Q: What does HSE06 give for Rb₂Na₂Pb₄SbAs₃ (Cm) ((001) in-plane biaxial strain of +2%, no out-of-plane cell relaxation)?
A: The computed Eg is 0.57 eV.

Task: estimate the BEEF-vdW result for RuAuF6 (P-31c).
Answer: net spin moment 0.38 μB/atom

Task: estimate the HSE06+D3(BJ) result for Ti₃STe₅ (P3m1) (+1% biaxial strain parallel to (0001)).
Answer: computed Eg 0.00 eV

Q: What does r2SCAN give for the cesium aluminum fluoride Cs₃AlF₆ (I4/mmm)?
A: The average volume per atom is 20.1 Å^3/atom.
Experiment gives Cs3AlF6 (Fm-3m) a volume of 20.26 Å³/atom (diffraction).

Q: What does EAM (force field) give for CoPt₂Cu₃ intermetallic (Pmmm) (+1% biaxial strain parallel to (001))?
A: The total energy per atom referenced to zero strain is 1.833 meV per atom and the average in-plane stress (tensile positive) is 2.388 GPa.

Q: What does r2SCAN give for NaScSe2 (P63/mmc) (on the lattice of NaScS2)?
A: The computed Eg is 1.27 eV.

Q: What does revTPSS give for MgHg₃Se₃Te (Amm2)?
A: The E_f is -0.40 eV atom⁻¹.

Q: What does r2SCAN give for the lead tin oxide PbSnO₃ (I4/mcm) (+1.5% biaxial strain parallel to (001))?
A: The average volume per atom is 13.8 Å^3/atom.
As measured, unstrained PbSnO3 (Fd-3m) has a volume of 15.39 Å³/atom (diffraction).

Q: What does r2SCAN give for FeCu₂ intermetallic (Fmmm) (+0.75% biaxial strain parallel to (001)) (remark: not the ground state)?
A: The net spin moment is 0.00 μB/atom.

Task: estimate the r2SCAN result for TaCdCu intermetallic (P4/nmm).
Answer: average volume per atom 16.7 Å^3/atom

Q: What does TM give for gamma-TeO₂ (P2₁2₁2₁) (applied [010]–[100] shear of +2.25%)?
A: The hole effective mass mh* harmonically averaged over directions is 3.646 m_0.

Task: estimate the LDA result for MgYCu₄ intermetallic (F4̄3m).
Answer: average volume per atom 14.4 Å^3/atom

Task: estimate the HSE06+D3(BJ) result for TaSn₃SSe₇ (P3m1) (+0.5% biaxial strain parallel to (0001)).
Answer: average volume per atom 23.3 Å^3/atom

Q: What does MACE-MPA-0 (machine-learned potential) give for Ti5In4Ge (P4/mmm)?
A: The compression modulus is 103 GPa.

Q: What does LDA give for V₈Pt intermetallic (I4/mmm) (remark: doubtful: it includes the strain energy of another functional's geometry)?
A: The E_f is -0.20 eV atom⁻¹.

Task: estimate the HSE06 result for the indium gallium nitride In₃GaN₄ (R3̄m).
Answer: computed Eg 1.43 eV

Q: What does r2SCAN give for BaMgCu intermetallic (P4/nmm) (+1% biaxial strain parallel to (001)) (remark: doubtful)?
A: The total energy per atom referenced to zero strain is 0.749 meV per atom.

Task: estimate the PBEsol result for K2SiS3 (C2/m).
Answer: hole effective mass mh* harmonically averaged over directions 1.901 m_0

Q: What does HSE06+D3 give for HgP2 (P63/mmc) (+3% biaxial strain in the (0001) plane)?
A: The average volume per atom is 23.8 Å^3/atom.

Task: estimate the PBEsol+DMFT result for the rubidium copper indium fluoride RbCuInF₆ (P3̄1m).
Answer: largest long-lived d-shell local moment in the paramagnetic state 0.960 μB and max. instantaneous d moment 0.981 μB

Q: What does r2SCAN50 give for NaCaAs (F-43m) (on the lattice of NaCaP)?
A: The computed Eg is 4.57 eV.

Task: estimate the PBEsol result for Cs₂LiCoC₆N₆ (Fm3̄m).
Answer: average volume per atom 17.6 Å^3/atom

Task: estimate the BEEF-vdW result for the tungsten phosphide WP (I4₁/amd) (remark: doubtful: it includes the strain energy of another functional's geometry).
Answer: E_f 0.01 eV atom⁻¹

Q: What does MACE-MPA-0 (machine-learned potential) give for Ru₂Co₂Al₇ intermetallic (C2/m) (remark: doubtful: it relaxed to a cell whose proportions differ from the given one's by over 8%; without LO-TO splitting)?
A: The top zone-centre optical mode is 460 cm-1.